- In3Sb (space group Pmm2), -1.2% biaxial strain in the (100) plane: DFT (LDA) a-axis length 3.135 Å, unit-cell parameter b 5.293 Å, lattice parameter c 6.006 Å, mass density 7.767 g/cm^3, average nearest-neighbor distance ⟨dNN⟩ 3.135 Å, shortest In nearest-neighbour distance 3.135 Å
- LaLuNi₂O₆ (space group #44), spin-unpolarized: DFT (PBEsol) a-axis length 5.267 Å, unit-cell parameter b 7.521 Å, lattice parameter c 5.330 Å, mass density 8.294 g/cm^3, average nearest-neighbor distance ⟨dNN⟩ 1.988 Å
- SrMnCoAs2 (space group I-4m2), +1.6% biaxial strain in the (001) plane: DFT (PBEsol) a-axis length 3.956 Å, lattice parameter c 11.29 Å, mass density 6.608 g/cm^3, average nearest-neighbor distance ⟨dNN⟩ 2.492 Å, shortest As nearest-neighbour distance 2.304 Å, maximum first-shell As–neighbour separation r_max 2.304 Å
- Heusler AuCuZn2 (space group Fm-3m), +1% uniaxial strain along [111]: DFT (PBE) a-axis length 6.168 Å, mass density 11.08 g/cm^3, average nearest-neighbor distance ⟨dNN⟩ 2.660 Å, shortest Au nearest-neighbour distance 2.667 Å, maximum first-shell Au–neighbour separation r_max 2.683 Å; vs experiment: unstrained AuCuZn2 (β″, Heusler (Cu2MnAl type), Fm-3m): a = 6.127 Å (alloy 25.22 Au, 24.72 Cu, 50.06 at.% Zn)
- monoclinic hafnium molybdate (space group #15), ε_biax = +1% in the (001) plane: DFT (PBEsol) a-axis length 11.59 Å, unit-cell parameter b 7.849 Å, lattice parameter c 7.395 Å, mass density 5.849 g/cm^3, average nearest-neighbor distance ⟨dNN⟩ 1.829 Å, shortest O nearest-neighbour distance 1.690 Å; vs experiment: HfMo2O8 (C2/c): a = 11.414, b = 7.91, c = 7.439 Å (powder X-ray diffraction, on the paper's own axes)
- Hg₄ZnS₅ (space group #160), ε_biax = -0.8% in the (101̄0) plane: DFT (PBE) a-axis length 4.171 Å, lattice parameter c 50.80 Å, mass density 6.750 g/cm^3, average nearest-neighbor distance ⟨dNN⟩ 2.508 Å, shortest S nearest-neighbour distance 2.340 Å, maximum first-shell S–neighbour separation r_max 2.576 Å
- iron digermanide (space group #69), ε_biax = -1% in the (110) plane: DFT (PBEsol) a-axis length 4.834 Å, unit-cell parameter b 8.278 Å, lattice parameter c 8.165 Å, mass density 8.177 g/cm^3, average nearest-neighbor distance ⟨dNN⟩ 2.476 Å, shortest Fe nearest-neighbour distance 2.417 Å; vs experiment: unstrained FeGe2 (tetragonal, I4/mcm): density = 7.7 g/cm³
- LaNiLi (space group P-62m), -2.4% uniaxial strain along [0001]: DFT (PBE) a-axis length 7.359 Å, lattice parameter c 3.967 Å, mass density 5.477 g/cm^3, average nearest-neighbor distance ⟨dNN⟩ 2.795 Å, shortest La nearest-neighbour distance 2.979 Å, maximum first-shell La–neighbour separation r_max 3.321 Å
- ScVTe₁₀, 2D sheet: DFT (PBE) a-axis length 3.936 Å, unit-cell parameter b 13.67 Å, average nearest-neighbor distance ⟨dNN⟩ 2.852 Å, thickness t measured between outermost atomic centres 5.368 Å, shortest V nearest-neighbour distance 2.833 Å, maximum first-shell V–neighbour separation r_max 2.853 Å
- Ta5NbV2C8 (space group P2/m), +1.5% uniaxial strain along [100]: DFT (r2SCAN) a-axis length 6.318 Å, unit-cell parameter b 3.110 Å, lattice parameter c 8.780 Å, mass density 11.51 g/cm^3, average nearest-neighbor distance ⟨dNN⟩ 2.184 Å, shortest Nb nearest-neighbour distance 2.204 Å
- TaSiCSn (space group Pmm2): DFT (PBE) a-axis length 2.997 Å, unit-cell parameter b 3.101 Å, lattice parameter c 7.343 Å, mass density 8.265 g/cm^3, average nearest-neighbor distance ⟨dNN⟩ 2.147 Å, shortest Ta nearest-neighbour distance 2.709 Å
- Ga2TeSe (space group R3m): PBE+D3(BJ) a-axis length 3.938 Å, lattice parameter c 24.27 Å, mass density 5.287 g/cm^3, average nearest-neighbor distance ⟨dNN⟩ 2.513 Å, shortest Se nearest-neighbour distance 2.530 Å, maximum first-shell Se–neighbour separation r_max 2.530 Å
- TaN (space group P-62m), +0.8% uniaxial strain along [0001]: DFT (PBEsol) a-axis length 5.175 Å, lattice parameter c 2.920 Å, mass density 14.34 g/cm^3, average nearest-neighbor distance ⟨dNN⟩ 2.078 Å, shortest Ta nearest-neighbour distance 2.038 Å, maximum first-shell Ta–neighbour separation r_max 2.160 Å; vs experiment: unstrained TaN (hexagonal, P-62m): density = 14.36 g/cm³ (theoretical (X-ray) density); unstrained TaN (ε, hexagonal, P-62m): a = 5.191, c = 2.906 Å
- Ag₃Sb (space group #187), ε_biax = +2% in the (0001) plane: DFT (PBEsol) a-axis length 3.128 Å, lattice parameter c 9.242 Å, mass density 9.446 g/cm^3, average nearest-neighbor distance ⟨dNN⟩ 2.879 Å, shortest Ag nearest-neighbour distance 2.825 Å, maximum first-shell Ag–neighbour separation r_max 3.128 Å; vs experiment: unstrained Ag3Sb (orthorhombic): density = 9.8 g/cm³
- Ge₃C (space group #156), ε_biax = -1.6% in the (0001) plane: DFT (PBE) a-axis length 3.582 Å, lattice parameter c 6.213 Å, mass density 5.531 g/cm^3, average nearest-neighbor distance ⟨dNN⟩ 2.134 Å, shortest Ge nearest-neighbour distance 2.017 Å, maximum first-shell Ge–neighbour separation r_max 2.484 Å
- Ti₅Mo₂C₃N₄ (space group #8): DFT (PBEsol) a-axis length 13.10 Å, unit-cell parameter b 3.003 Å, lattice parameter c 7.395 Å, mass density 6.433 g/cm^3, average nearest-neighbor distance ⟨dNN⟩ 2.094 Å, angle β between the conventional lattice vectors a and c 111.8 °